Calculated properties

At the r2SCAN level, tetragonal LiGaO₂ (space group I4₁/amd) shows an energy separation to the next conduction band at the CBM of 2.59 eV, a minimum VB1–VB2 splitting over states near the VBM of 0.00 eV, a smallest principal effective mass of holes of 1.36 m₀, a highest hole effective mass in any crystal direction of 4.36 m₀, a magnitude of the exchange splitting of the valence band edge of 0.00 eV and a splitting between the top two valence bands at the VBM of 0.03 eV.
According to HSEsol, tetragonal GaTaO₄ (space group I4₁md) has a calculated minimum direct band gap of 4.02 eV, a calculated Eg (with SOC) of 4.01 eV, a density ρ of 8.20 g/cm3 and an energy above the lowest-energy combination of other phases of 41 meV per atom. When GaTaO4 (P2/c) is measured, the band gap is 4.61 eV (powder, diffuse reflectance).